First-principles data

DFT-PBE run on dolomite-type B₂MgO₆Sn finished: cell volume per atom = 9.9 Å³/atom [expt.: volume 9.55 Å³/atom (diffraction)]
PBE+D3(BJ) run on V2S2SeTe in P3m1 finished: cell volume per atom = 18.7 Å³/atom
PET-OMAD-S (machine-learned potential) run on Ag₃Ge₂Zn₃ in #25 finished: cell volume per atom = 16.1 Å³/atom
PBE+rVV10L run on InNaO in #123, +1.2% biaxial strain in the (001) plane finished: cell volume per atom = 17.5 Å³/atom
DFT-PBEsol run on AlBNP in R3m finished: cell volume per atom = 11.2 Å³/atom
SevenNet-0 (machine-learned potential) run on CaCdS2O8 in Amm2 finished: cell volume per atom = 13.0 Å³/atom
r2SCAN+rVV10 run on MgO in P4/mmm finished: cell volume per atom = 15.3 Å³/atom [expt.: MgO (Fm-3m): volume 9.35 Å³/atom (300 K, diffraction)]
DFT-r2SCAN run on Na₂O in #62, +3% uniaxial strain along [100] finished: cell volume per atom = 13.1 Å³/atom [expt.: unstrained Na2O (Fm-3m): volume 14.25 Å³/atom (diffraction)]
SevenNet-0 (machine-learned potential) run on ordered InAl₀.₅Ga₀.₅O₃ in #146, -2% biaxial strain in the (0001) plane finished: cell volume per atom = 10.8 Å³/atom
DFT (LDA) run on BCo₂ in #140, +3% biaxial strain in the (001) plane finished: cell volume per atom = 8.4 Å³/atom [expt.: unstrained BCo2 (I4/mcm): volume 8.85 Å³/atom (diffraction)]
DFT-PBE run on Mg₃PbSe₂Te₂ in #160 finished: cell volume per atom = 25.9 Å³/atom
DFT-PBEsol run on Sr2CaWO6 in Pmmn finished: cell volume per atom = 14.3 Å³/atom [expt.: Sr2CaWO6 (P21/c): volume 13.84 Å³/atom (293 K, diffraction)]
DFT-PBEsol run on NbW in #65, +0.75% uniaxial strain along [010] finished: cell volume per atom = 16.5 Å³/atom
PET-OMat-S (machine-learned potential) run on In3AlAs3Bi in Amm2 finished: cell volume per atom = 30.4 Å³/atom
DFT-PBE run on AsNiTa₄ in #124 finished: cell volume per atom = 16.4 Å³/atom
DFT-PBE run on BCo₆HfZr in #99 finished: cell volume per atom = 12.1 Å³/atom